1. Ca2MnBr6 (P-31m, trigonal), neutral vacant Br site, 27-atom cell: rVV10 total spin magnetic moment of the cell 14 Bohr magnetons, maximum spin magnetic moment on a single atom 4.502 Bohr magnetons
2. RbTlIn2Cl4 (P2/m, monoclinic): HSE06 (remark: doubtful) electron effective mass m* 0.42 m0
3. V2IrC (P63/mmc, hexagonal): HSE06 calculated Eg 0.00 eV
4. TiTaMoRu (F-43m, cubic), Bi at the Ta position, 1 in 8: PET-OMat-S (machine-learned potential) energy of substitution 2.35 eV
5. NaLi2Nb3Rh3In3 (Imm2, orthorhombic): PBEsol formation energy -0.25 eV/atom
6. NaLaOsH6 (F-43m, cubic), Ba at the Na position, 1 in 8: HSE06 (remark: doubtful: it includes the strain energy of another functional's geometry) energy of substitution 1.24 eV
7. (100) Hg2SeTe surface (Pmn21, orthorhombic), 13.4 Å film: LAK (remark: doubtful: it includes the strain energy of another functional's geometry) surface energy 0.15 J/m^2
8. (11-20) BaAuSn surface (P-6m2, hexagonal), 7.3 Å film: WC near-Fermi-level density of states (DOS, window half-width ≈ 0.2 eV) 0.654 states/eV per atom
9. La2PdSi3 (P6/mmm, hexagonal), As at the Si position, 1 in 12: MACE-MPA-0 (machine-learned potential) energy of substitution -0.33 eV
10. ZrO2 (P42/nmc): PBEsol bulk modulus K 191 GPa [measured: ZrO2 (phase not stated): bulk modulus = 212 GPa]
11. RaHN (I4mm, tetragonal), C at the N position, 1 in 8: PBEsol+SOC total spin magnetic moment of the cell 0.990 Bohr magnetons, maximum spin magnetic moment on a single atom 0.330 Bohr magnetons, largest magnitude of the atomic orbital moment μL 0.065 Bohr magnetons
12. LaCu7O12 (Im-3), neutral La-on-Cu antisite (6-fold site), 40-atom cell: r2SCAN mean radial displacement of the defect's first coordination shell (positive outward) 0.271 angstrom, maximum host-atom displacement 0.279 angstrom
13. α-Li2O, Sn at the Li position, 6.25% Sn: r2SCAN+D3(BJ) calculated largest energy gap near the Fermi level 0.962 eV, calculated HOMO-LUMO energy gap ΔEHL 0.504 eV [measured: undoped Li2O (Fm-3m): optical gap = 6.6 eV (optical absorption)]
14. AgCu7 (P2/m, monoclinic): optPBE-vdW near-Fermi-level density of states (DOS, window half-width ≈ 0.4 eV) 0.287 states/eV per atom
15. PdIn (Pm-3m), Al substituting for In, 1 in 16: PBEsol energy of substitution -0.54 eV
16. BaPdAg2 (R-3m, rhombohedral): LDA near-Fermi-level density of states (DOS, window half-width ≈ 0.2 eV) 0.384 states/eV per atom, mean Fermi velocity ⟨vF⟩ 6.458 10⁵ m/s